DD-RSH-CAM predicts that AgNCO (space group R3m) has a theoretical band gap of 5.47 eV.
LMBJ predicts that AlTlAgKS$_{4}$ (space group I$\bar{4}$) has a theoretical band gap of 2.09 eV.
hybrid DFT (HSE06) gives In2AlGaP2As2 (space group #46) a theoretical band gap of 1.43 eV.
vdW-DF2 predicts that In$_{4}$PAsSb$_{2}$ (space group Ama2) has a theoretical band gap of 0.00 eV.
MS2 gives LiPO$_{2}$ (space group P2$_{1}$/m) a theoretical band gap of 3.86 eV.
PBEsol+SOC predicts that intermetallic Fe$_{5}$GaSn$_{2}$ (space group I4/mmm) has a theoretical band gap of 0.00 eV.
hybrid DFT (HSE06) gives lithium nitride (Li$_{3}$N) (space group P6/mmm) (+2% biaxial strain in the (0001) plane) a theoretical band gap of 1.93 eV. When unstrained Li3N (hexagonal alpha-Li3N, P6/mmm) is measured, the band gap is 2.18 eV (single crystal, optical measurement).
HISS predicts that HfZrSiP (space group P-6m2) has a theoretical band gap of 0.00 eV.